Simulation summary

Calculations on Ag6Al5InO12 [P-31m] with DFT-r2SCAN yield a calculated smallest valence-to-conduction band gap at the same k-point of 1.826 eV. Calculations on orthorhombic magnesium germanium nitride [Pna21] (+1% equibiaxial strain in (100)) with DFT (LDA) yield a cell parameter a of 5.416 Å, a b of 6.628 Å, a unit-cell edge length c of 5.185 Å, a crystal density of 4.460 g/cc, a mean nearest-neighbour distance of 1.906 Å and a shortest N–neighbor distance in the first coordination shell of 1.848 Å. In experiments on MgGeN2 (Pna21), a = 5.502, b = 6.625, c = 5.184 Å (293 K, powder XRD, on the paper's own axes). In experiments on unstrained MgGeN2 (Pna21), the density is 4.41 g/cm³ (X-ray density, X-ray powder diffraction). Calculations on CaHfH6 [C2/m] (on the lattice of SrHfH6) with DFT (LDA) yield a calculated band gap of 0.00 eV. With DFT-PBEsol, we obtain for NaCl-type lanthanum monoxide a crystal density of 7.759 g/cc, a mean nearest-neighbour distance of 2.550 Å, a cell parameter a of 5.099 Å and an average of the 6 shortest interatomic distances from the O site of 2.550 Å. Experiment gives it a = 5.144 Å (powder). Calculations on GeSi2O6 [C222] (+1% uniaxial strain along [010]) with DFT-PBEsol yield an energy relative to the unstrained structure of 0.279 meV/atom and a uniaxial stress σ (positive in tension) of 0.843 GPa. With MACE-MPA-0 (machine-learned potential), we obtain for CsV2P2 [I4/mmm] an arithmetic mean of the Voigt and Reuss shear moduli of 26.20 GPa, a polycrystalline Young's modulus (Hill) of 66.07 GPa, an elastic stiffness constant C11 of 54.07 GPa, an elastic stiffness constant C12 of 31.91 GPa, an elastic stiffness constant C13 of 37.71 GPa and an elastic stiffness constant C33 of 121.7 GPa. With MACE-MPA-0 (machine-learned potential), we obtain for B4Co6Li [P-6m2] a V/N of 8.8 Å^3/atom. Calculations on Cu4LaPd [R3m] (under an applied pressure of 9 GPa) with DFT-PBEsol yield a DOS within ~0.2 eV of E_F of 0.478 states/eV per atom. With PET-OMAD-S (machine-learned potential), we obtain for SnGe2S3 [Cm] (remark: doubtful: it relaxed to a cell whose proportions differ from the given one's by over 8%) a V/N of 20.9 Å^3/atom. Calculations on M'-type yttrium orthotantalate (+3% equibiaxial strain in (100)) with DFT-PBEsol yield a hole eff. mass (directional harmonic avg.) of 1.892 m₀, an energy relative to the unstrained structure of 16.38 meV/atom and a ⟨σ_∥⟩ (tension positive) of 6.913 GPa. Calculations on HfN3NbZr [Imm2] (under uniaxial strain of +1% in the [100] direction) with DFT-PBE yield a V/N of 11.6 Å^3/atom. With DFT-PBE, we obtain for Ge3PtSSe3 [R3m] a calculated band gap of 0.00 eV. With AM05, we obtain for B2 MgTl [Pm-3m] (+1.5% biaxial strain in the (001) plane) (remark: doubtful) an energy relative to the unstrained structure of 1.489 meV/atom. Calculations on Al3B5N8 [Pmm2] (under an applied pressure of 3 GPa) with DFT (LDA) yield a calculated band gap of 2.83 eV. Calculations on Co2FN [P-4m2] with DFT-r2SCAN (remark: doubtful) yield a DOS within ~0.2 eV of E_F of 0.340 states/eV per atom. Calculations on W4S7Se [P3m1] (at 0.5 GPa) with GFN1-xTB (tight binding) yield a V/N of 17.1 Å^3/atom. With EAM (force field), we obtain for Al4NiPt3 [R3] (+0.5% equibiaxial strain in (0001)) (remark: without LO-TO splitting) a maximum zone-center phonon frequency (no LO-TO splitting) of 317 1/cm. Calculations on CoGe [Pm-3m] (ferromagnetic (001) sheets with alternating magnetization) with DFT (LDA) yield a DOS within ~0.4 eV of E_F of 0.848 states/eV per atom and a largest local magnetic moment (spin contribution) of 0.573 μ_B. With DFT-PBE, we obtain for EuHgInNa [P4/nmm] a largest local magnetic moment (spin contribution) of 6.816 μ_B. With MACE-MPA-0 (machine-learned potential), we obtain for rhenium tetraboride [Immm] a lowest ω_opt(Γ) (< 0 if imaginary) of 187.1 1/cm. With DFT-PBEsol, we obtain for CoFePdRu [Pmmm] (at the lattice parameters of FeCoPdNi) a mean nearest-neighbour distance of 2.525 Å and an average of the 12 shortest interatomic distances from the Ru site of 2.554 Å. Calculations on FeH4NiO4 [P2/m] with DFT (LDA) yield a largest local magnetic moment (spin contribution) of 3.633 μ_B. Calculations on Ni2PdPt [P2/m] with EAM (force field) yield a V/N of 12.8 Å^3/atom. Calculations on an isolated sheet of Cl2HfP2Zr with DFT-PBE (remark: doubtful) yield a CBM depth below vacuum of 4.57 eV.